According to DFT (LDA), BiFe2AlO6 (R3) has an effective mass of electrons of 1.62 mₑ.
At the DFT (r2SCAN) level, Ru11Rh (Amm2) ((010) biaxial strain, ε = -2.4%) shows a N(E) within ~0.4 eV of E_F of 0.771 states/eV per atom and a direction-averaged in-plane stress σ_ip (positive for tension) of -18.08 GPa.
At the DFT (r2SCAN) level, Ta3W2C5 (R-3m) (under 6 GPa) shows a lattice constant a of 3.114 Å, a c-axis length of 38.16 Å, a mass density of 15.09 g/cc, an average nearest-neighbour interatomic distance of 2.191 Å, a shortest Ta–neighbor distance in the first coordination shell of 2.209 Å and a longest Ta bond length in the first coordination shell of 2.219 Å.
According to WC, a sheet of Ta4SeTe (+2.25% uniaxial strain in its plane, at right angles to a shortest lattice vector) has a theoretical bandgap of 0.00 eV.
At the PBE+D3(BJ) level, β-antimony telluride (C2/m) shows a volume per atom of 30.8 Å³ per atom. In the lab, Sb2Te3 (R-3m) shows a volume of 31.97 Å³/atom (302 K, diffraction).
At the hybrid DFT (HSE06) level, Hf3ZrO8 (P2/m) (at 3 GPa) shows a theoretical bandgap of 5.40 eV.
According to DFT (PBEsol), HfWCGe (R3m) (with the lattice vectors of HfWCSi) has a N(E) within ~0.2 eV of E_F of 0.361 states/eV per atom and a mean Fermi speed of 4.346 10⁵ m/s.
According to DFT (PBEsol), FeCo3 (Pmmm) has a magnetization M of 1.80 μ_B/atom.
According to DFT (PBE), SiWO5 (Pm) ((001) biaxial strain, ε = +0.5%) has a theoretical bandgap of 2.57 eV.
At the DFT (PBE) level, PtPdSi (F-43m) (under uniaxial strain of +3% in the [001] direction, other dimensions fixed) (remark: doubtful: differences from other cells or methods may come from unequal k-meshes, smearings or other settings; without LO-TO splitting) shows a highest Γ-point phonon frequency of 296 cm⁻¹.
At the DFT (PBE) level, Ta3WC2N2 (Cm) ((100) biaxial strain, ε = -1.2%) shows a volume per atom of 10.8 Å³ per atom.
At the DFT (PBEsol) level, CuGeSeTe (P4/mmm) shows a minimum optical phonon frequency ω_min at the Γ point (imaginary modes negative) of -149.1 cm⁻¹.
At the DFT (PBE) level, Ta3Fe5B2 (P4/mbm) shows a volume per atom of 11.4 Å³ per atom.
At the MS2 level, spinel CoCr2O4 (Fd-3m) shows a magnetization M of 0.43 μ_B/atom. Experimentally, CoCr2O4 (Fd-3m) has a saturation moment per atom of 0.0257 μB (spinel, 0 K).
According to DFT (PBE), 4H-silicon carbide ((0001) biaxial strain, ε = +1.5%) has a volume per atom of 10.8 Å³ per atom. In the lab, unstrained SiC (R3m) shows a volume of 10.36 Å³/atom (diffraction).
According to DFT (PBE), BaCuCoAs2 (F222) has a volume per atom of 20.9 Å³ per atom.
At the DFT (PBEsol) level, GeSiO4 (C2221) shows a theoretical lowest direct bandgap of 4.123 eV.
According to DFT (PBE), nickeline (NiAs) (P63/mmc) (-1.6% biaxial strain in the (0001) plane) has a lattice constant a of 3.589 Å, a c-axis length of 5.125 Å, a mass density of 7.762 g/cc, an average nearest-neighbour interatomic distance of 2.436 Å, a shortest Ni–neighbor distance in the first coordination shell of 2.436 Å and a longest Ni bond length in the first coordination shell of 2.563 Å. Measurements on unstrained NiAs (NiAs type, P63/mmc) find a = 3.6, c = 5.01 Å. Measurements on unstrained NiAs (niccolite, P63/mmc) find a density of 8 g/cm³.
At the DFT (PBEsol) level, La5AlO9 (P3m1) shows a theoretical lowest direct bandgap of 2.717 eV.
At the rev-vdW-DF2 level, CdGeO2 (P4/nmm) shows an E_f of -0.95 eV/atom.
According to rev-vdW-DF2, NiZnN2Cl2 (Amm2) (under 2 GPa) has a N(E) within ~0.2 eV of E_F of 0.422 states/eV per atom.
At the DFT (PBEsol) level, TiNbMoN3 (P3m1) shows a lattice constant a of 2.994 Å, a c-axis length of 7.634 Å, a mass density of 7.810 g/cc and an average nearest-neighbour interatomic distance of 2.126 Å.
At the DFT (r2SCAN) level, NiAs-type chromium monotelluride shows a magnetization M of 2.00 μ_B/atom. Measurements on it find a saturation moment per atom of 1.25 μB (0 K).
According to GFN1-xTB (tight binding), GeSi2N4 (Pm) (biaxially strained by +1.5% in the (100) plane, cell otherwise fixed) has a directionally averaged hole effective mass (harmonic mean) of 1.952 mₑ, an E_strain of 6.403 meV per atom and a direction-averaged in-plane stress σ_ip (positive for tension) of 5.645 GPa.
According to DFT (LDA), Na2TaNbO6 (P4/mmm) has a minimum optical phonon frequency ω_min at the Γ point (imaginary modes negative) of -145.3 cm⁻¹.
At the DFT (PBEsol) level, TaVO5 (I4mm) shows an E_f of -2.43 eV/atom.
According to LAK, SnPbGe2 (Pmn21) has a N(E) within ~0.2 eV of E_F of 0.052 states/eV per atom.
According to vdW-DF2, VCrN2 (P63/mmc) (remark: doubtful: it includes the strain energy of another functional's geometry) has an E_f of -0.93 eV/atom.
At the revPBE+D3(BJ) level, AuCuSn2 (P-3m1) (under uniaxial strain of +1.5% in the [1-100] direction) (remark: doubtful: the k-mesh, or the interpolation on it, may be too coarse) shows a N(E) within ~0.2 eV of E_F of 0.315 states/eV per atom and a mean Fermi speed of 11.38 10⁵ m/s.
At the WC level, MnZr2MoB8 (Pmmm) shows a N(E) within ~0.4 eV of E_F of 0.333 states/eV per atom, a spin polarisation near the Fermi level of 16.87 % and a maximum site-projected spin moment of 2.746 μ_B.
According to MACE-MPA-0 (machine-learned potential), Au2BaSnO4 (P-3m1) has a bulk modulus K of 53 GPa.
According to PBE+D3(BJ)+SOC, CdMgBr2I2 (Pmm2) has a volume per atom of 35.5 Å³ per atom.